Simulation summary

TiTaVRh [F-43m] was studied in rSCAN (remark: doubtful: it includes the strain energy of another functional's geometry), where its formation energy equals -0.34 eV/atom.
Within HSE06 hybrid DFT, In2SnPb [I-4m2, tetragonal] is found to have a density of states within about 0.2 eV of the Fermi level of 0.470 states/eV per atom.
NiAs-type RhBi [P63/mmc] was studied in vdW-DF, where its volume equals 23.1 Å³/atom. Measurements on RhBi (P63/mmc) find a volume of 20.55 Å³/atom (diffraction).
Y2PtAg [P4/mmm, tetragonal] was studied in DFT (PBEsol) (remark: without LO-TO splitting), where its highest zone-center phonon equals 186 cm-1.